First-principles data

Formula & Symmetry & Case & experiment & Method & Remark & Incompressibility [GPa] \\
\hline
cadmium(II) oxide & F4̄3m, cubic & - & CdO (Fm-3m): bulk modulus = 147 GPa (powder, high-pressure X-ray diffraction) & optB88-vdW & - & 101 \\
fcc iron & Fm3̄m, cubic & - & bulk modulus = 127 GPa (fcc, zero-pressure term of linear pressure fit, synchrotron X-ray diffraction) & DFT-PBE & not the ground state & 212 \\
CuFeV₄O₁₂ & P1̄, triclinic & - & - & DFT (LDA) & - & 40 \\
SnGe₃Si₂N₈ & Pm, monoclinic & - & - & MACE-MPA-0 (machine-learned potential) & - & 163 \\
face-centered cubic scandium & - & - & Sc (α, hcp, P63/mmc): bulk modulus = 56.7 GPa (300 K) & DFT-PBE & - & 51 \\
W3GeSi5 & Cm & - & - & PET-OMat-S (machine-learned potential) & - & 207 \\
B1 zirconium mononitride & - & - & bulk modulus = 248 GPa & DFT-r2SCAN & - & 264 \\
BaAg₂S₂ & P3̄m1, trigonal & - & - & PET-OMAD-S+D3(BJ) (machine-learned potential) & - & 67 \\
Cu₂GeO₂ & C2/c, monoclinic & - & - & DFT-PBE & - & 58 \\
cubic rubidium magnesium fluoride & - & - & - & PET-MAD-S 1.6 (machine-learned potential) & - & 72 \\
GaAlAsSb & Pmm2 & - & - & DFT-PBEsol & - & 60 \\
In₄CN₃ & Pm3̄m, cubic & on the lattice of Zr4CN3 & - & PET-MAD-S 1.6 (machine-learned potential) & - & 205 \\
CaSrSn₂O₆ & Fm3̄m, cubic & - & - & MACE-MPA-0 (machine-learned potential) & - & 146 \\
ordered Ta₀.₅Nb₀.₅Sb & Imm2, orthorhombic & - & - & DFT-PBE & - & 131 \\
La₂ScLuO₆ & Pm, monoclinic & - & - & SevenNet-0 (machine-learned potential) & - & 133 \\
simple cubic selenium & - & - & Se (phase not stated): bulk modulus = 9.1 GPa (298 K, isothermal) & PET-OMat-S (machine-learned potential) & - & 56 \\